formula & space group & theory & remark & atomic volume [Å³ per atom] & experiment \\
\hline
CuAgB2Se4 & I-4 & PBEsol & - & 18 & - \\
KHO & P2_1/c & PBEsol & - & 13 & volume 14.04 Å³/atom (diffraction) \\
Z-phase TaCrN & - & PBEsol & - & 11 & - \\
Hf2Ta2NbC5 & I4/mmm & PBEsol & - & 11 & - \\
Ta5WPt2 & P-4m2 & PBEsol & - & 17 & - \\
Zr2Sc4CoBi2 & Amm2 & PBEsol & - & 22 & - \\
Ba4ZnAg3Pb4 & Imm2 & SevenNet-l3i5 (machine-learned potential) & - & 35 & - \\
PtNiAuGa & P4mm & PET-OMat-S (machine-learned potential) & - & 15 & - \\
ordered Cu4Sn0.5Ge0.5 & P422 & PET-OMAD-S (machine-learned potential) & - & 14 & - \\
tetragonal LaVO4 & I4_1/amd & PBEsol+U & - & 15 & LaVO4 (P21/c): volume 13.91 Å³/atom (diffraction) \\
ordered Hf0.75Zr1.25O & Imm2 & HSE06 & - & 16 & - \\
CsNaZnS2 & C2/c & PBEsol & - & 26 & - \\
HfZr2S3Se3 & Cm & r2SCAN+D3(BJ) & - & 24 & - \\
Li2UBr6 & C2/m & PBEsol & - & 29 & - \\
Cs2CdAsH & P2_1/m & r2SCAN & - & 35 & - \\
YNi4SnAl2 & C2/m & PBEsol & - & 15 & - \\
BaW2O6 & P-31m & SOGGA & - & 15 & - \\
Rb2InBiBr4Cl2 & P1 & r2SCAN & - & 38 & - \\
URu2Si2 & I4/mmm & r2SCAN & not the ground state; doubtful & 17 & volume 16.40 Å³/atom (diffraction) \\
BiCoO3 & Pnma & HSE06 & - & 11 & - \\
CaMg3Ti4O12 & Pm & PBEsol & - & 10 & - \\
CaI2 & R-3m & PET-OMat-S+D3(BJ) (machine-learned potential) & - & 40 & - \\
ordered Ga0.6Al0.4P & Imm2 & PBEsol & - & 20 & - \\
Mn2Rh2CoIrSi2 & P-4m2 & PET-OMat-S (machine-learned potential) & - & 13 & - \\
K3Ba6BiSb2O3 & C2/m & HSE06 & - & 31 & - \\
ordered GeS0.5Te0.5 & Pmc2_1 & r2SCAN+rVV10 & - & 25 & - \\
LaYPdCu & F-43m & PET-OMat-S (machine-learned potential) & - & 23 & - \\
IrRhZnIn & P-43m & HSE06 & - & 15 & - \\
MgH2OCl2 & Pnma & HSE06 & - & 16 & - \\
Sr2Cu2ZnO2S2 & I4/mmm & HSE06 & - & 16 & - \\
Pt6Zn2Pb3Sb & Pm & HSE06 & - & 20 & - \\
MgY2HfO6 & P21/c & r2SCAN & - & 12 & - \\